First-principles data

Within DFT (r2SCAN), Ca2GeS4 (space group Ama2, #40) is found to have a Pugh's ratio B/G of 2.10, a longitudinal wave velocity of 4.81 km/s, a shear wave velocity of 2.60 km/s, a v_m of 2.90 km/s, a Debye temperature of 302 K and a κ_L,min of 0.68 W/m-K.
CaLaPd2 (space group Pmc21, #26) was studied in DFT (r2SCAN) (remark: metallic, and in good metals electrons carry most of the heat), where its Pugh's ratio B/G equals 2.89, its longitudinal wave velocity equals 3.73 km/s, its shear wave velocity equals 1.82 km/s, its v_m equals 2.04 km/s, its Debye temperature equals 210 K and its κ_L,min equals 0.49 W/m-K.
Within DFT (r2SCAN), RhRuS4 (space group P21/c, #14) (remark: metallic, and in good metals electrons carry most of the heat) is found to have a Pugh's ratio B/G of 1.80, a longitudinal wave velocity of 6.68 km/s, a shear wave velocity of 3.77 km/s, a v_m of 4.19 km/s, a Debye temperature of 504 K and a κ_L,min of 1.3 W/m-K.
Sc2AuAl2 (space group P4/mbm, #127) was studied in DFT (r2SCAN) (remark: metallic, and in good metals electrons carry most of the heat), where its Pugh's ratio B/G equals 2.18, its longitudinal wave velocity equals 5.12 km/s, its shear wave velocity equals 2.73 km/s, its v_m equals 3.05 km/s, its Debye temperature equals 340 K and its κ_L,min equals 0.82 W/m-K.
Within DFT (r2SCAN), Ta6VPd (space group I4/mmm, #139) (remark: metallic, and in good metals electrons carry most of the heat) is found to have a Pugh's ratio B/G of 2.96, a longitudinal wave velocity of 4.37 km/s, a shear wave velocity of 2.11 km/s, a v_m of 2.37 km/s, a Debye temperature of 274 K and a κ_L,min of 0.72 W/m-K.
BaCrThN4 (space group P21/m) was studied in DFT (r2SCAN), where its Pugh's ratio B/G equals 2.95, its longitudinal wave velocity equals 4.00 km/s, its shear wave velocity equals 1.93 km/s, its v_m equals 2.17 km/s, its Debye temperature equals 251 K and its κ_L,min equals 0.66 W/m-K.
Within DFT (r2SCAN), Ga (space group Cmcm, #63) (remark: metallic, and in good metals electrons carry most of the heat) is found to have a Pugh's ratio B/G of 2.90, a longitudinal wave velocity of 3.77 km/s, a shear wave velocity of 1.83 km/s, a v_m of 2.06 km/s, a Debye temperature of 233 K and a κ_L,min of 0.60 W/m-K. As measured, Ga (Cmce) has a mean speed of sound of 2.965 km/s (single crystal, 4.2 K). As measured, Ga (phase not stated) has a Debye temperature of 320 K (calorimetric, from liquid-helium-range heat capacity).
Within DFT (r2SCAN), Y3AgGa3Ge2 (space group P-62m) (remark: metallic, and in good metals electrons carry most of the heat) is found to have a Pugh's ratio B/G of 2.26, a longitudinal wave velocity of 4.44 km/s, a shear wave velocity of 2.35 km/s, a v_m of 2.62 km/s, a Debye temperature of 286 K and a κ_L,min of 0.68 W/m-K.
Within DFT (r2SCAN), ZnGaAlO4 (space group Imma) is found to have a Pugh's ratio B/G of 2.09, a longitudinal wave velocity of 7.85 km/s, a shear wave velocity of 4.25 km/s, a v_m of 4.74 km/s, a Debye temperature of 658 K and a κ_L,min of 2.0 W/m-K.
Within DFT (r2SCAN), Y3Ni4B4N3 (space group I4/mmm, #139) (remark: metallic, and in good metals electrons carry most of the heat) is found to have a Pugh's ratio B/G of 1.81, a longitudinal wave velocity of 7.38 km/s, a shear wave velocity of 4.16 km/s, a v_m of 4.63 km/s, a Debye temperature of 620 K and a κ_L,min of 1.8 W/m-K.
Within DFT (r2SCAN), Mg2ZnSnF8 (space group Cmmm) is found to have a Pugh's ratio B/G of 3.19, a longitudinal wave velocity of 5.61 km/s, a shear wave velocity of 2.64 km/s, a v_m of 2.97 km/s, a Debye temperature of 377 K and a κ_L,min of 1.1 W/m-K.
V2O3 (space group P-1) was studied in r²SCAN+U, where its Pugh's ratio B/G equals 2.56, its longitudinal wave velocity equals 7.80 km/s, its shear wave velocity equals 3.95 km/s, its v_m equals 4.43 km/s, its Debye temperature equals 605 K and its κ_L,min equals 1.8 W/m-K. As measured, V2O3 (phase not stated) has a Debye temperature of 643 K (150 to 273 K, from elastic constants). As measured, V2O3 (α-Al2O3 type (trigonal), R-3c) has a longitudinal speed of sound of 7.517 km/s (single crystal, 273 K, Hill average, ultrasonic pulse) and a transverse speed of sound of 4.058 km/s (single crystal, 273 K, Hill average, ultrasonic pulse).
Within r²SCAN+U, MgVF6 (space group P-1) is found to have a Pugh's ratio B/G of 0.68, a longitudinal wave velocity of 4.60 km/s, a shear wave velocity of 3.25 km/s, a v_m of 3.52 km/s, a Debye temperature of 452 K and a κ_L,min of 1.1 W/m-K.
Within DFT (r2SCAN), Zr2Zn2C (space group R-3m) (remark: metallic, and in good metals electrons carry most of the heat) is found to have a Pugh's ratio B/G of 1.79, a longitudinal wave velocity of 5.17 km/s, a shear wave velocity of 2.93 km/s, a v_m of 3.26 km/s, a Debye temperature of 380 K and a κ_L,min of 0.94 W/m-K.
Within DFT (r2SCAN), MnFe6Ga6 (space group Immm, #71) (remark: metallic, and in good metals electrons carry most of the heat) is found to have a Pugh's ratio B/G of 1.91, a longitudinal wave velocity of 5.46 km/s, a shear wave velocity of 3.04 km/s, a v_m of 3.38 km/s, a Debye temperature of 421 K and a κ_L,min of 1.1 W/m-K.
Within DFT (r2SCAN), Zr3Ni8Zn (space group R3m, #160) (remark: metallic, and in good metals electrons carry most of the heat) is found to have a Pugh's ratio B/G of 2.33, a longitudinal wave velocity of 5.81 km/s, a shear wave velocity of 3.03 km/s, a v_m of 3.39 km/s, a Debye temperature of 427 K and a κ_L,min of 1.2 W/m-K.
Within r²SCAN+U, Zn3Cr3O8 (space group R-3m) is found to have a Pugh's ratio B/G of 2.67, a longitudinal wave velocity of 7.24 km/s, a shear wave velocity of 3.62 km/s, a v_m of 4.06 km/s, a Debye temperature of 554 K and a κ_L,min of 1.7 W/m-K.
Within DFT (r2SCAN), MgNiIrSn (space group I-4m2) (remark: metallic, and in good metals electrons carry most of the heat) is found to have a Pugh's ratio B/G of 2.51, a longitudinal wave velocity of 4.76 km/s, a shear wave velocity of 2.43 km/s, a v_m of 2.72 km/s, a Debye temperature of 327 K and a κ_L,min of 0.87 W/m-K.
Zn2Sc2O5 (space group R3m, #160) was studied in DFT (r2SCAN), where its Pugh's ratio B/G equals 2.90, its longitudinal wave velocity equals 7.19 km/s, its shear wave velocity equals 3.50 km/s, its v_m equals 3.93 km/s, its Debye temperature equals 508 K and its κ_L,min equals 1.5 W/m-K.
Within r²SCAN+U, MgMnGaO4 (space group P4122, #91) is found to have a Pugh's ratio B/G of 2.03, a longitudinal wave velocity of 7.79 km/s, a shear wave velocity of 4.25 km/s, a v_m of 4.74 km/s, a Debye temperature of 647 K and a κ_L,min of 1.9 W/m-K.
BaMgPd2Zn2 (space group P-3m1, #164) was studied in DFT (r2SCAN) (remark: metallic, and in good metals electrons carry most of the heat), where its Pugh's ratio B/G equals 2.76, its longitudinal wave velocity equals 3.72 km/s, its shear wave velocity equals 1.84 km/s, its v_m equals 2.06 km/s, its Debye temperature equals 221 K and its κ_L,min equals 0.53 W/m-K.
Within r²SCAN+rVV10, C10H7N5O2 (space group Cc, #9) is found to have a Pugh's ratio B/G of 2.15, a longitudinal wave velocity of 3.75 km/s, a shear wave velocity of 2.01 km/s, a v_m of 2.25 km/s, a Debye temperature of 309 K and a κ_L,min of 0.93 W/m-K.
BiTiSe2 (space group C2/c, #15) was studied in DFT (r2SCAN) (remark: metallic, and in good metals electrons carry most of the heat), where its Pugh's ratio B/G equals 3.22, its longitudinal wave velocity equals 3.42 km/s, its shear wave velocity equals 1.60 km/s, its v_m equals 1.80 km/s, its Debye temperature equals 184 K and its κ_L,min equals 0.43 W/m-K.
Within DFT (r2SCAN), MgS (space group P42/mnm, #136) is found to have a Pugh's ratio B/G of 4.40, a longitudinal wave velocity of 5.99 km/s, a shear wave velocity of 2.50 km/s, a v_m of 2.83 km/s, a Debye temperature of 293 K and a κ_L,min of 0.74 W/m-K.